Calculated properties

Hf5C2N3 (I4/mmm), +2.4% uniaxial strain along [001]; GGA-PBEsol; lattice constant a: 3.197 angstrom; c-axis lattice parameter: 23.27 angstrom; calculated density: 13.39 g/cm3; average nearest-neighbor distance: 2.261 angstrom; shortest C nearest-neighbour distance: 2.261 angstrom; first-shell C bond distance (max.): 2.350 angstrom
TiSi2C2Sn (P3m1); PET-OMat-S (machine-learned potential); enthalpy of formation: 0.10 eV per atom
H2CdGeO4 (Pm), (001) in-plane biaxial strain of +1%, no out-of-plane cell relaxation; MACE-MPA-0 (machine-learned potential); strain energy: 1.507 meV per atom; mean biaxial stress (tension positive): 2.480 GPa
CrTaSe4, sheet; GGA-PBE; average DOS within approximately ±0.2 eV of the Fermi level: 0.364 states/eV per atom; spin polarization near the Fermi level: 9.23 %; largest local magnetic moment (spin contribution): 2.394 μ_B
Cs2LiAgCl4 (P4mm); GGA-PBEsol; mean atomic volume: 28.9 Å^3/atom
RuCrCoSi (F-43m); MACE-MPA-0 (machine-learned potential); mean atomic volume: 12.2 Å^3/atom
Cu2NiSe3 (P-6m2); PBE+rVV10L; calculated band gap: 0.00 eV
NbN (P63mc); PET-OMat-S (machine-learned potential); mean atomic volume: 13.4 Å^3/atom [expt.: NbN (Fm-3m): volume 10.52 Å³/atom (diffraction)]
LiH2AlCO5 (Imma); DFT-LDA; calculated band gap: 5.14 eV
MoO3, 2D sheet; DFT-LDA; valence band maximum below the vacuum level: 8.74 eV
HfSiO4 (Fmmm), -2.4% uniaxial strain along [010]; optB88-vdW; harmonic mean of the directional hole effective masses: 1.843 m₀
ScCu2InO4 (P2/m), (001) in-plane biaxial strain of +1%, no out-of-plane cell relaxation; mBJ; m_e*: 0.73 m₀